## trigonal InGa3P2As2 [No. 156]
PBEsol+D3 results
mean atomic volume: 22.6 A^3/atom

## rhombohedral Bi2S3 [No. 167]
GGA-PBEsol results
mean atomic volume: 27.2 A^3/atom
observed: Bi2S3 (Pnma): volume 25.36 Å³/atom (diffraction)